| Crystal | Space group | System | Theory | Remark | Volume [Å^3/atom] | measured |
|---|---|---|---|---|---|---|
| orthorhombic TaNbAsP | Imm2 | pressure: 5 GPa | MACE-MPA-0 (machine-learned potential) | - | 16 | - |
| orthorhombic Nb4CN3 | Imm2 | uniaxially strained by +2.4% along [010] | MACE-MPA-0 (machine-learned potential) | - | 11 | - |
| trigonal SrZn2Si2 (strontium zinc silicide) | P-3m1 | - | optB86b-vdW | - | 22 | - |
| monoclinic Sr2HfRuO6 (strontium hafnium ruthenium oxide) | C2/m | - | GGA-PBE | - | 13 | - |
| hexagonal intermetallic Ag3Cu3Sn2 | P-6m2 | uniaxially strained by -2.4% along [1-100] | r²SCAN | - | 16 | - |
| monoclinic B3Al2Sb5 | C2 | - | GGA-PBE | - | 23 | - |
| monoclinic HfZr3S2Se6 | Pm | uniaxially strained by +1.5% along [010] | PBE+D3(BJ) | - | 24 | - |
| trigonal Mg2ZnCd3SSe5 | P3m1 | - | GGA-PBE | - | 27 | - |
| 19H-SiC | P3m1 | - | MEAM (force field) | - | 10 | volume 10.34 Å³/atom (diffraction) |
| monoclinic Ge4WSnO8 | P2/m | - | MACE-MPA-0 (machine-learned potential) | doubtful: it relaxed to a cell whose proportions differ from the given one's by over 8% | 16 | - |
| orthorhombic intermetallic Ag5CuSn2 | Pmm2 | - | GGA-PBEsol | - | 17 | - |
| GaScO3 | Cm | - | GGA-PBEsol | - | 11 | - |
| SnGeSi2O8 | Pmmm | - | rigid-ion Morse (force field) | - | 9 | - |
| InAlTe3 | P63/mmc | - | GGA-PBE | - | 32 | - |
| orthorhombic ordered Zr0.25Ti1.75N | Amm2 | - | GGA-PBE | - | 13 | - |
| rhombohedral ZrTi2Nb2N5 (zirconium titanium niobium nitride) | R3m | uniaxially strained by -2.4% along [0001] | r²SCAN | - | 10 | - |
| PbSrHf2O6 | Pmm2 | - | r²SCAN | - | 14 | - |
| fluorite-type CoSi2 | Fm-3m | uniaxially strained by -1% along [111] | GFN1-xTB (tight binding) | - | 14 | unstrained CoSi2 (Fm-3m): volume 12.87 Å³/atom (diffraction) |
| orthorhombic CSi3 | Pmma | - | GGA-PBE | - | 16 | - |
| cubic Rb2S | - | pressure: 1 GPa | CHGNet 0.3.0 (machine-learned potential) | - | 38 | Rb2S (Fm-3m) at ambient pressure: volume 37.31 Å³/atom (diffraction) |
| TiVCo2Si2 | Pmn21 | -0.75% biaxial strain in the (001) plane | PET-MAD-S 1.6 (machine-learned potential) | - | 12 | - |
| wurtzite LaN | P63mc | - | rSCAN | - | 22 | LaN (Fm-3m): volume 18.30 Å³/atom (diffraction) |
| cubic intermetallic AuGa3 | Pm-3n | - | GGA-PBE | - | 19 | - |
| MgTaO3 | Pm-3m | - | GGA-PBEsol | - | 13 | - |
| K2PbSnF6 | P4/mmm | - | r²SCAN | - | 21 | - |
| rhombohedral Ba3Mg2CdB3O9F3 | R3 | - | PBE+D3 | - | 15 | - |
| simple cubic Bi | Pm-3m | started as P21/m | GGA-PBEsol | - | 33 | Bi (R-3m): volume 35.39 Å³/atom (diffraction) |
| AlN (aluminum nitride) | - | - | r²SCAN | - | 10 | volume 10.43 Å³/atom (diffraction) |
| orthorhombic ordered Zr0.5Ti4.5Ge3 | Amm2 | ε_biax = -1.6% in the (010) plane | GGA-PBEsol | - | 16 | - |
| trigonal ordered Hg0.5Zn0.5Se | P3m1 | - | SevenNet-0 (machine-learned potential) | - | 27 | - |
| Pb2AuTaO6 | Fm-3m | - | SevenNet-l3i5 (machine-learned potential) | - | 14 | - |
| AsTaTe4 | Cmmm | at 1 GPa | MACE-MPA-0 (machine-learned potential) | - | 30 | - |